First-principles data

a Li<sub>2</sub>YTa<sub>2</sub>O<sub>7</sub>(103) slab (space group I4/mmm, no. 139) was studied in r²SCAN (remark: perhaps lowered by a distortion), where its surface energy equals 0.81 J/m².
Within r²SCAN, Ba<sub>3</sub>SrLu<sub>2</sub>Bi<sub>2</sub>O<sub>12</sub> (space group P-4m2, no. 115) (remark: without LO-TO splitting) is found to have a highest zone-center phonon frequency of 722 cm⁻¹.
a pyrite-type magnesium ditelluride(302) slab was studied in r2SCAN+rVV10, where its surface energy equals 0.55 J/m².
CaPr<sub>2</sub>In<sub>3</sub> (space group P4/mmm, no. 123) was studied in r²SCAN (remark: 4f moments left out), where its net magnetic moment equals 0.00 μB per atom.
Within HSE, Tl<sub>2</sub>MgSnTe<sub>4</sub> (space group I-42m, no. 121) is found to have a computed least direct gap of 0.98 eV.
Within ensemble Monte Carlo (on r2SCAN's valleys corrected by HSE06), CdZn3S4 (space group P-43m) is found to have a mean velocity of electrons over their first 50 nm at 100 kV/cm of 2.14 10⁷ cm/s and a drift velocity of electrons at 100 kV/cm of 1.62 10⁷ cm/s.
Within HSEsol, MgHg<sub>4</sub>Te<sub>5</sub> (space group I-4m2, no. 119) is found to have a computed band gap of 0.46 eV.
defect chalcopyrite zinc selenogallate was studied in Meep, on r2SCAN with the gap of HSE06, where its wire-grid extinction ratio at 365 nm equals 5.9 dB and its wire-grid transmittance at 365 nm equals 87 %.
β-NaFeO2-type lithium gallium diselenide was studied in derived from AMSET without the carriers' screening of phonons (r2SCAN's bands fitted to HSE06's, with spin-orbit coupling), and from the phonons' Boltzmann equation (r2SCAN+rVV10), where its peak figure of merit with holes at 600 K for the lattice scaled from 300 K equals 0.076.
CuCd<sub>2</sub>AlS<sub>4</sub> (space group I-4, no. 82) was studied in DD-RSH-CAM with spin-orbit coupling, where its computed band gap equals 3.02 eV.
ZrNbO4 (space group C2/m) was studied in r2SCANh, where its computed band gap equals 1.01 eV.
Within r2SCAN+rVV10, NaInS<sub>2</sub> (space group R-3m, no. 166) is found to have a density of 4.07 g/cm³, an energy above competing phases of -82 meV/atom and a cohesive energy of 3.60 eV/atom.
Lu<sub>3</sub>Sb<sub>2</sub>Se (space group Immm, no. 71) was studied in r²SCAN, where its shear modulus equals 47 GPa and its Young's modulus equals 115 GPa.
Within r2SCAN, from the optical spectrum, Sr<sub>2</sub>Pt<sub>3</sub>Si<sub>5</sub> (space group Ibam, no. 72) is found to have a plasma energy of the free electrons of 3.40 eV.
Cs2N2F (space group C2/m) was studied in r²SCAN, where its net magnetic moment equals 0.00 μB per atom.
dihafnium silicide (space group I4/mcm, no. 140) was studied in r2SCAN, from the Fermi surface, where its mean plasma frequency equals 3.60 eV.
Within r²SCAN, an Y<sub>3</sub>HfN<sub>4</sub>(31-1) slab (space group C2/m, no. 12) is found to have a work function of 1.72 eV.
Within r²SCAN, a PHS<sub>2</sub>(100) slab (space group Pna2<sub>1</sub>, no. 33) is found to have a surface energy of 0.04 J/m².
PrScSi (space group I4/mmm, no. 139) was studied in r²SCAN (remark: 4f moments left out), where its largest atomic moment equals 0.25 μB, its magnetisation equals 0.16 T, its size of the spin polarisation at Fermi level equals 50 % and its lead of parallel spins over the best other order equals 12 meV per magnetic atom.
Within HSE, AgCuCdSiSe<sub>4</sub> (space group Pc, no. 7) is found to have a computed band gap of 1.46 eV.
In experiments on LaP (Fm-3m), the volume is 27.18 Å³/atom (diffraction). rock-salt LaP (space group Fm-3m) was studied in r2SCAN+rVV10, where its volume equals 27.7 Å³ per atom.
chalcopyrite CuGaSe2 (space group I-42d) (temperature: 300) was studied in r²SCAN, where its lattice thermal conductivity along c at 300 K by the Boltzmann equation in r2SCAN equals 8.70 W/(m K).
Experimentally, Nb2CAs (P63/mmc) has a bulk modulus of 224 GPa (295 K, synchrotron X-ray diffraction in a diamond anvil cell to 41 GPa). Within r2SCAN+rVV10, Nb<sub>2</sub>CAs MAX phase is found to have a bulk modulus of 221 GPa.
Within r²SCAN, Ca<sub>2</sub>Hf<sub>3</sub>O<sub>8</sub> (space group C2/m, no. 12) is found to have a shear modulus of 55 GPa and a Young's modulus of 144 GPa.